Computed values

Crystal  Space group  Case  Method  Remark  Result  experiment
AgHBr2  I4/mcm  -  HSE06  -  formation energy -0.32 eV/atom  -
Sc3Au2Hg  P4/mmm  -  PET-OMat-S (machine-learned potential)  -  formation energy -0.69 eV/atom  -
Nb15Sn  Pm-3m  -  MACE-MPA-0 (machine-learned potential)  -  longitudinal speed of sound in a polycrystal 4.895 km/s; transverse speed of sound in a polycrystal 1.701 km/s; elastic Debye temperature 218.3 K  -
Ir6LiAl5  Cmmm  -  r2SCAN  -  volume 13.2 Å³/atom  -
skippenite (Bi2Se2Te)  -  +4.5% isotropic strain within the (11-20) plane  r²SCAN+D3(BJ)  -  volume 33.0 Å³/atom  unstrained Bi2Se2Te (R-3m): volume 29.43 Å³/atom (diffraction)
Zr2C  P-3m1  -  MS1  doubtful: it includes the strain energy of another functional's geometry  formation energy -0.65 eV/atom  -
MgGaB4  Immm  -  MACE-MPA-0 (machine-learned potential)  -  shear modulus (Hill average) 69.48 GPa; Young's modulus (Hill average) 183.7 GPa; Poisson's ratio (Hill average) 0.322; longitudinal speed of sound in a polycrystal 8.115 km/s; transverse speed of sound in a polycrystal 4.161 km/s; elastic Debye temperature 655.9 K  -
Mo6SnGe  P4/mmm  -  r2SCAN  -  density 9.989 g/cm³; mean distance to the nearest neighbour 2.723 Å; lattice constant a 4.367 Å; lattice constant c 6.687 Å; mean distance from the Ge site to its 8 nearest neighbours 2.695 Å  -
Pt3AuBi8  R-3  -  r2SCAN  -  density of states within about 0.4 eV of the Fermi level 0.372 states/eV per atom  -
B20 PtAl  P213  -  r2SCAN  -  density of states within about 0.2 eV of the Fermi level 0.197 states/eV per atom  -
C22H18N4O6S2  P2_1/c  -  r²SCAN+D3(BJ)-ATM  -  volume 9.8 Å³/atom  volume 9.99 Å³/atom (123 K, diffraction)
TiIrNi2Ge2  P4mm  -  PBEsol  -  density of states within about 0.2 eV of the Fermi level 1.064 states/eV per atom; shear modulus (Hill average) 32.45 GPa; Young's modulus (Hill average) 92.32 GPa; elastic constant C11 238.5 GPa; elastic constant C12 163.7 GPa; elastic constant C13 174.4 GPa  -